Simulation summary

BLYP predicts that cyanospinel potassium cadmium cyanide has an atomic volume of 26.2 Å^3/atom. Experimentally, it has a volume of 24.06 Å³/atom (diffraction).

PBE0 gives indium tribromide (InBr3) (C2/m) a lattice parameter along the a axis of 6.849 Å, a lattice parameter b of 11.860 Å, a c-axis length of 7.494 Å and an interaxial angle β of 105.66 deg. When InBr3 (C2/m) is measured, a = 6.646, b = 11.641, c = 6.633 Å (diffraction, on the paper's own axes).

r2SCAN predicts that wolframite-type magnesium wolframate (P2/c) has a highest Γ phonon frequency (with NAC) of 932 cm⁻¹.

SCAN gives Nb3Se5Cl7 (P21/m) a ΔE_f of -1.20 eV per atom.

B3LYP gives CdSiO3 (P21/c) a calculated direct gap E_g^dir of 4.64 eV. In experiments on it, the band gap is 5.1 eV (powder, 10 K, synchrotron UV-VUV luminescence excitation edge).

B3LYP gives natrotantite (Na2Ta4O11) a ΔE_f of -3.02 eV per atom.

r2SCAN gives Ba3Sr2Ti5O15 (C2/m) a ΔE_f of -3.39 eV per atom.

optB86b-vdW predicts that C40 TaSi2 (P6422) has a ΔE_f of -0.46 eV per atom. In experiments on it, the formation enthalpy is -119.2 kJ/mol (298 K).

r2SCAN+rVV10 predicts that orthorhombic indium orthovanadate has an elastic tensor component C33 of 155 GPa, an elastic tensor component C44 of 49.1 GPa and an elastic tensor component C66 of 36.1 GPa.

r2SCAN gives inverse spinel NiFe2O4 (Imma) a calculated bandgap energy of 0.68 eV.

HISS predicts that scheelite-type BaWO4 (I41/a) (on the r2SCAN structure) has a calculated direct gap E_g^dir of 7.17 eV.

PBE0 predicts that scheelite calcium wolframate has a B_0 of 78 GPa. As measured, it has a bulk modulus of 77.28 GPa (tetragonal, 295 K, adiabatic, Hill average of single-crystal elastic constants).

LDA predicts that La5Ge3 (P63/mcm) has a spin magnetic moment of La of 0.00 μB.

r2SCAN0 predicts that FeGa3 (P42/mnm) (on the r2SCAN structure) has a calculated bandgap energy of 1.77 eV.

HSE06 predicts that chalcopyrite cadmium tin diarsenide (I-42d) has a lattice parameter along the a axis of 6.145 Å and a c-axis length of 12.025 Å. Measurements on it find a = 6.094, c = 11.918 Å (chalcopyrite, x-ray diffraction).

revPBE gives LiGdF4 (I41/a) a ΔE_f of -3.59 eV per atom.

RPA predicts that orthorhombic calcium zirconium trioxide (Pnma) (on the r2SCAN structure) has a B_0 of 165 GPa. As measured, it has a bulk modulus of 154 GPa.

HSE06 gives SrAuSi3 (I4mm) a lattice parameter along the a axis of 4.403 Å and a c-axis length of 9.998 Å. In the lab, it shows a = 4.409, c = 9.947 Å.

HSE06+D3 gives CuSiO3·H2O (R-3) a calculated direct gap E_g^dir of 4.37 eV. Measurements on it find a band gap of 3.8 eV (rhombohedral dioptase, hexahydrate, powder, 300 K, UV-VIS reflectance).

PBE predicts that B20 cobalt monosilicide (P213) has a spin magnetic moment of Co of 0.00 μB.

r2SCAN0 predicts that andradite (Ca3Fe2Si3O12) has a calculated direct gap E_g^dir of 5.51 eV.

PBE0 gives ferroelectric lithium metaniobate (R3c) an atomic volume of 10.5 Å^3/atom. In experiments on it, the volume is 10.62 Å³/atom (293 K, diffraction).

MS2 gives LaTi2Al20 (Fd-3m) a lattice parameter along the a axis of 14.646 Å. Experimentally, it has a = 14.771 Å (298 K, diffraction).

HISS gives HoNiSb (F-43m) (on the r2SCAN structure) (remark: 4f levels left out) a calculated direct gap E_g^dir of 1.64 eV.

HSE06 gives AlB2-type scandium diboride a lattice parameter along the a axis of 3.136 Å and a c-axis length of 3.513 Å. When it is measured, a = 3.146, c = 3.517 Å (AlB2 type).

vdW-DF-cx predicts that pentatitanium trisilicide (Ti5Si3) (P63/mcm) has a spin magnetic moment of Ti of 0.00 μB.

revPBE gives antifluorite dimagnesium stannide a B_0 of 39 GPa. Measurements on it find a bulk modulus of 41.3 GPa (single crystal, from measured single-crystal elastic constants).

LAK predicts that θ-Fe4Al13 has a ΔE_f of -0.10 eV per atom.

PBE0 gives zinc selenite (ZnSeO3) (Pbca) a calculated direct gap E_g^dir of 6.52 eV.

revPBE gives burnt lime (CaO) a lattice parameter along the a axis of 4.874 Å. As measured, it has a = 4.81 Å (face-centred cubic).

HSE06+D3 gives 2H-SnS2 (P-3m1) a B_0 of 43 GPa. Measurements on it find a bulk modulus of 27.9 GPa.

r2SCAN+D4 predicts that strontium hexaferrite (SrM) (remark: with HSE06's ε∞) has a highest Γ phonon frequency (with NAC) of 737 cm⁻¹.